First-principles data

PtSn4 (No. 68) by TPSS (remark: doubtful: it includes the strain energy of another functional's geometry) -> ΔEf -0.31 eV atom⁻¹
NdSn2Pb (No. 123) by GGA-PBE -> ΔEf -0.49 eV atom⁻¹
NiPtAg2Au4 (P4/mmm) by GGA-PBEsol -> ΔEf 0.05 eV atom⁻¹
Ge5S4Se (Immm) by PET-MAD-S 1.6 (machine-learned potential) -> ΔEf -0.16 eV atom⁻¹
ordered Ge0.5Si0.5O2 (No. 187) by r²SCAN (remark: doubtful: it includes the strain energy of another functional's geometry) -> ΔEf -2.34 eV atom⁻¹
Ir2Cu3Al3 (No. 187) by GGA-PBE -> ΔEf -0.34 eV atom⁻¹
CuAl2-type Ta2Ni by revPBE (remark: doubtful: it includes the strain energy of another functional's geometry) -> ΔEf -0.23 eV atom⁻¹
BiTaSe4 (No. 10) by PBE+D3(BJ) -> ΔEf -0.50 eV atom⁻¹
beta-GaSe by LDA -> ΔEf -0.57 eV atom⁻¹ [observed: GaSe (phase not stated): formation enthalpy -146.4 kJ/mol (298 K)]
LaNi2Ge2 (No. 139) by GGA-PBE -> ΔEf -0.65 eV atom⁻¹
ordered Sc0.5Al0.5N (No. 156) by GGA-PBE -> ΔEf -1.65 eV atom⁻¹
CoIr3Si4 (No. 6) by GGA-PBE (remark: doubtful: it includes the strain energy of another functional's geometry) -> ΔEf -0.63 eV atom⁻¹
linnaeite (Co3S4) by r²SCAN -> ΔEf -0.50 eV atom⁻¹ [observed: formation enthalpy -360 kJ/mol (298 K, thermochemical tables)]
Zr3Nb3C4 (P3m1) by r²SCAN -> ΔEf -0.64 eV atom⁻¹
TaOTe (Cmmm) by MACE-MPA-0 (machine-learned potential) -> ΔEf -1.29 eV atom⁻¹
Ni3Fe (No. 139) by GGA-PBE (remark: doubtful: it includes the strain energy of another functional's geometry) -> ΔEf -0.06 eV atom⁻¹
ZrSiC2 (No. 160) by WC -> ΔEf 0.01 eV atom⁻¹
Ni3CoAl6 (No. 156) by GGA-PBE (remark: doubtful: it includes the strain energy of another functional's geometry) -> ΔEf -0.56 eV atom⁻¹
Sr2OF2 (Cmmm) by GGA-PBEsol -> ΔEf -3.24 eV atom⁻¹
ZrHfMoSi6 (No. 3) by GGA-PBE -> ΔEf -0.49 eV atom⁻¹
CsCl-type MgPd (No. 221) by GGA-PBE -> ΔEf -0.72 eV atom⁻¹
TiO (No. 221) by GGA-PBEsol -> ΔEf -2.57 eV atom⁻¹ [observed: TiO (cubic, Fm-3m): formation enthalpy -519.7 kJ/mol (298 K)]
Pd2CoNi (No. 187) by LDA (remark: doubtful: it includes the strain energy of another functional's geometry) -> ΔEf 0.12 eV atom⁻¹
monoclinic LaMn7O12 by PBE+U -> ΔEf -2.26 eV atom⁻¹
SrAl2PbO6 (No. 123) by rSCAN (remark: doubtful: it includes the strain energy of another functional's geometry) -> ΔEf -2.51 eV atom⁻¹
ordered Ge1.5Si1.5N4 (No. 166) by RPBE (remark: doubtful: it includes the strain energy of another functional's geometry) -> ΔEf -0.40 eV atom⁻¹
BaSnZr2O6 (No. 25) by LDA -> ΔEf -3.25 eV atom⁻¹
PbSi3C2Ge2 (No. 156) by LDA (remark: doubtful: it includes the strain energy of another functional's geometry) -> ΔEf 0.21 eV atom⁻¹
BaMnF4 (Cmc21), spins ferromagnetic by r²SCAN -> ΔEf -3.57 eV atom⁻¹
KNbCl6 (I-4m2) by MS2 (remark: doubtful: it includes the strain energy of another functional's geometry) -> ΔEf -1.59 eV atom⁻¹
GaYO3 (R-3c) by GGA-PBE -> ΔEf -2.62 eV atom⁻¹
Ga5AlAsSb5 (No. 25) by GGA-PBEsol -> ΔEf -0.15 eV atom⁻¹